Simulation summary

In experiments on unstrained MgO (rock-salt, Fm-3m), the band gap is 7.8 eV (approximate).
Task: estimate the WC result for MgO [Fm-3m] (-3.6% biaxial strain in the (111) plane).
Answer: calculated smallest direct gap 5.031 eV

Q: What does PBE give for zircon-type calcium chromate (remark: doubtful)?
A: The hole mass (harmonic mean over directions) is 4.939 m_e.

Task: estimate the LDA result for Ti3BPb [Pm-3m] (on the lattice of Sc3BPb).
Answer: calculated band gap 0.00 eV

Task: estimate the PBEsol result for ordered Hf₀.₇₅Zr₀.₂₅N [#221].
Answer: bulk modulus 282 GPa

As measured, unstrained Pd (Fm-3m) has a plasma energy of 6.5 eV (crystalline, Drude fit), a plasma energy of 5.5 eV and a plasma energy of 5.46 eV (Drude fit by eye to infrared optical constants).
Task: estimate the PBE result for Pd [Fm-3m] (-3% biaxial strain in the (001) plane, other dimensions held).
Answer: density of states within about 0.2 eV of the Fermi level 2.073 states/eV per atom, mean Fermi velocity 2.979 10⁵ m/s, Drude plasma energy (mean over directions) 7.545 eV, Drude plasma energy (in the basal plane) 7.561 eV, Drude plasma energy (along c) 7.515 eV and resistivity times mean free path, ρλ (mean over directions) 3.997 10⁻¹⁶ Ω m²

In the lab, SrS (Fm-3m) shows a volume of 27.14 Å³/atom (diffraction).
Q: What does PBE give for rock-salt strontium sulphide?
A: The volume is 27.9 Å³ per atom.

Q: What does r2SCAN give for B2 HfRu [Pm-3m]?
A: The resistivity at 300 K is 5.5 μΩ cm.

Task: estimate the PBEsol result for ruthenium aluminide (RuAl) [#221] (lattice fixed to that of RuSi).
Answer: density of states within about 0.2 eV of the Fermi level 0.702 states/eV per atom, mean Fermi velocity 6.161 10⁵ m/s, Drude plasma energy (mean over directions) 8.306 eV and resistivity times mean free path, ρλ (mean over directions) 5.318 10⁻¹⁶ Ω m²

Q: What does LDA give for ordered Zr₀.₅Hf₀.₅N [#187] (remark: doubtful)?
A: The mean Fermi velocity is 4.869 10⁵ m/s.

In experiments on MoC (hexagonal) at ambient pressure, the resistivity is 50 μΩ cm. In experiments on MoC (phase not stated) at ambient pressure, the resistivity is 49 μΩ cm (293 K) and the electron–phonon coupling constant is 0.67.
Q: What does PBEsol give for gamma-molybdenum monocarbide (at a pressure of 20 GPa)?
A: The resistivity from phonons at 300 K (in the basal plane) is 5.939 μΩ cm, the resistivity from phonons at 300 K (along c) is 6.842 μΩ cm, the electron-phonon coupling constant λ is 0.165 and the electrons' mean free path at 300 K is 27.19 nm.

Task: estimate the PBE+D3 result for B₂NP [#38] (remark: without LO-TO splitting).
Answer: highest zone-center phonon frequency 1395 cm⁻¹

Q: What does PBEsol give for MgZnSe2 [P3m1] (+2% biaxial strain in the (0001) plane, other dimensions held)?
A: The mean distance to the nearest neighbour is 2.503 Å, the shortest distance from Zn to its first shell of neighbours is 2.464 Å and the longest distance from Zn to its first shell of neighbours is 2.523 Å.